Computed values

| crystal | symmetry | system | experiment | method | remark | result |
|---|---|---|---|---|---|---|
| rock salt rubidium bromide(110) surface | - | 7.3 Å thick | - | DFT (LDA) | - | conduction band minimum below the vacuum level 1.4 eV |
| Ga3AlSb4 | R3m, rhombohedral | - | - | DFT (LDA) | - | theoretical widest DOS gap near the Fermi level E_F 0.221 eV; theoretical energy of the lowest unoccupied state relative to the highest occupied state 0.221 eV |
| CuInSTe(11-20) surface | R3m, rhombohedral | 4.2 Å thick | - | PET-OMAD-S (machine-learned potential) | - | surface energy γ 0.3 J m⁻² |
| Mo4Se5S3 | Cm, monoclinic | tungsten atom occupying a molybdenum lattice site (W_Mo) (site 2 of 4), 1-in-8 replacement | - | r2SCAN+D3(BJ) | - | a-axis length 26.23 Å; b-axis lattice constant 3.251 Å; unit-cell edge length c 5.622 Å; ⟨d_NN⟩ (dopant site, 6-fold coordination) 2.497 Å; lattice volume change on a per-atom basis 0.100 % |
| InGaN2 | P3m1, trigonal | - | - | DFT-PBEsol | - | a-axis length 3.351 Å; unit-cell edge length c 10.99 Å |
| Rb2SiBrI5(100) surface | I4mm, tetragonal | 3.9 Å thick | - | DFT-PBEsol | - | conduction band minimum below the vacuum level 4.5 eV |
| BaPbRuSnO6 | I-4 | - | - | r2SCAN+rVV10 | - | theoretical energy band gap 0.0 eV |
| Cd2STe | P3m1 | (11-20) surface, 8.6 Å film | - | DFT-HSE06 | - | ionisation energy 6.1 eV |
| Mg4CdSe5(11-20) surface | R3m, rhombohedral | 4.3 Å thick | - | DFT-PBE | - | conduction band minimum below the vacuum level 3.5 eV |
| La2YH6F3 | R-3m, rhombohedral | - | - | DFT-PBEsol | - | volumetric mass density 3.735 g cm⁻³; ⟨d_NN⟩ 2.244 Å; a-axis length 6.988 Å; unit-cell edge length c 13.56 Å; average distance between La and its 8 nearest neighbours 2.353 Å; average distance between Y and its 8 nearest neighbours 2.232 Å |
| TaNbP2 | Cm, monoclinic | germanium atom occupying a phosphorus lattice site (Ge_P) (site 1 of 6), Ge doping level: 8.33% | - | DFT-PBE | - | mean density of states in a window of roughly ±0.4 eV centred on E_F 0.272 states/eV per atom |
| MgHg2Zn3O6(100) surface | C2, monoclinic | 15.2 Å thick | - | DFT-PBE | doubtful: it includes the strain energy of another functional's geometry | surface energy γ 0.6 J m⁻² |
| wurtzite GaN | P63mc | (10-10) surface, 11.0 Å film | - | DFT (LDA) | doubtful: it includes the strain energy of another functional's geometry | surface energy γ 2.1 J m⁻² |
| In2AlN3(100) surface | Cmc2_1, orthorhombic | 10.3 Å thick | - | DFT-PBE | - | ionisation energy 5.1 eV |
| NbW | Cmme, orthorhombic | - | - | DFT-PBEsol | - | theoretical energy band gap 0.0 eV |
| CsCl | - | (110) film, about 14 Å thick, with I for the outermost Cl | - | PBE0+D3(BJ)-ATM | - | conduction band minimum below the vacuum level 0.9 eV |
| PbSnO2 | Imma, orthorhombic | freestanding sheet, layer count 1 | - | SCAN | - | ionisation energy 4.9 eV |
| B2 PdMn | Pm-3m, cubic | platinum atom occupying a manganese lattice site (Pt_Mn), 1-in-16 replacement | - | DFT-r2SCAN | doubtful: it includes the strain energy of another functional's geometry | ΔE_sub 0.4 eV |
| HfWN2 | P-6m2, hexagonal | neutral vacancy on the nitrogen sublattice (V_N) (next to 2 Hf and 3 W), supercell size: 32 atoms | - | DFT-PBE | - | mean density of states in a window of roughly ±0.4 eV centred on E_F 0.425 states/eV per atom |
| CdPb2Cl6 | P-31m, trigonal | - | - | DFT-PBEsol | - | volume 28 Å^3/atom |
| AlN | F-43m | neutral N interstitial, 54-atom cell | undoped AlN (zincblende, F-43m): band gap = 5.4 eV (0 K) | HSE06@PBE | doubtful | theoretical widest DOS gap near the Fermi level E_F 2.391 eV |
| Mg2ZnO3 | P-3m1 | (10-10) surface, 10.4 Å film | - | PBE+D3(BJ) | - | ionisation energy 3.9 eV |
| delafossite PdCoO2 | R-3m, rhombohedral | - | - | DFT-PBEsol | - | mean carrier speed at the Fermi energy 3.861 10⁵ m/s |
| GaP | I-4m2 | Zn substituting for Ga, under +1.2% of biaxial strain in the (001) plane, 1 in 16 | - | DFT-PBE | - | a-axis length 3.938 Å; unit-cell edge length c 5.439 Å; ⟨d_NN⟩ (dopant site, 4-fold coordination) 2.382 Å; lattice volume change on a per-atom basis -0.216 % |
| calcium nitride chloride(11-20) surface | P-3m1, trigonal | 5.4 Å thick | - | DFT-PBEsol | - | ionisation energy 2.1 eV |
| γ-GaSe | R3m | sheet, 1 layer | GaSe (R3m): band gap = 3.5 eV (film, doped, 1 layer, 77 K, Scanning tunnelling spectroscopy) | HSE06@PBE | - | theoretical smallest direct gap 2.943 eV |
| MnFeSSe | Pmm2, orthorhombic | freestanding sheet, layer count 1 | - | HSEsol | doubtful: this k-mesh is coarse for a metal | workfunction 5.3 eV |
| InGaSSe | P6_3mc, hexagonal | freestanding sheet, layer count 1 | - | r2SCAN+D3(BJ) | doubtful | ionisation energy 6.1 eV |
| C40 vanadium disilicide(0001) surface | P6_222, hexagonal | 8.5 Å thick | - | RPBE | - | net magnetization 0.2 μB/atom |
| Al2NP(11-20) surface | R3m, rhombohedral | 5.2 Å thick | - | DFT-PBEsol | - | conduction band minimum below the vacuum level 4.4 eV |
| alpha-platinum(IV) oxide | P-3m1, trigonal | freestanding sheet, 2L | - | DFT-PBEsol | - | CBM effective mass 1.08 m_0 |
| Hf3SSe2Te3 | Cm, monoclinic | freestanding sheet, layer count 1 | - | vdW-DF-cx | - | mean density of states in a window of roughly ±0.2 eV centred on E_F 0.205 states/eV per atom |